{"formula": "cubic Laves phase LaAl2", "sg": "Fd-3m", "xc": "LDA", "Poisson's ratio (Hill average)": 0.223, "longitudinal speed of sound in a polycrystal [km/s]": 5.267, "transverse speed of sound in a polycrystal [km/s]": 3.147, "elastic Debye temperature [K]": 373.4, "experiment": "Debye temperature = 331 K (calorimetric)"}
{"formula": "NaCl", "xc": "PBEsol+SOC", "Poisson's ratio (Hill average)": 0.254, "longitudinal speed of sound in a polycrystal [km/s]": 4.585, "transverse speed of sound in a polycrystal [km/s]": 2.632, "elastic Debye temperature [K]": 310.6, "experiment": "Poisson's ratio = 0.25 (cubic, polycrystal, 293 K), longitudinal speed of sound = 4.549 km/s (halite), transverse speed of sound = 2.7 km/s (298 K), Debye temperature = 320 K (calorimetric, limit T to 0 K)"}
{"formula": "HfO2", "sg": "Pa-3, no. 205", "xc": "r2SCAN", "Poisson's ratio (Hill average)": 0.308, "longitudinal speed of sound in a polycrystal [km/s]": 6.317, "transverse speed of sound in a polycrystal [km/s]": 3.326, "elastic Debye temperature [K]": 491.3, "experiment": "HfO2 (P21/c): Debye temperature = 484 K (polycrystal, from elastic constants, from sonic-resonance elastic moduli); HfO2 (phase not stated): Poisson's ratio = 0.2"}
{"formula": "AlSb", "xc": "LDA", "Poisson's ratio (Hill average)": 0.270, "Vickers hardness (empirical estimate) [GPa]": 4.610, "longitudinal speed of sound in a polycrystal [km/s]": 4.753, "transverse speed of sound in a polycrystal [km/s]": 2.669, "elastic Debye temperature [K]": 288.4, "experiment": "Poisson's ratio = 0.268 (isotropic average of measured elastic constants), Knoop hardness = 413 kgf/mm² (zincblende, 300 K), longitudinal speed of sound = 4.85 km/s (298 K), transverse speed of sound = 2.84 km/s, Debye temperature = 295 K (sphalerite, 300 K)"}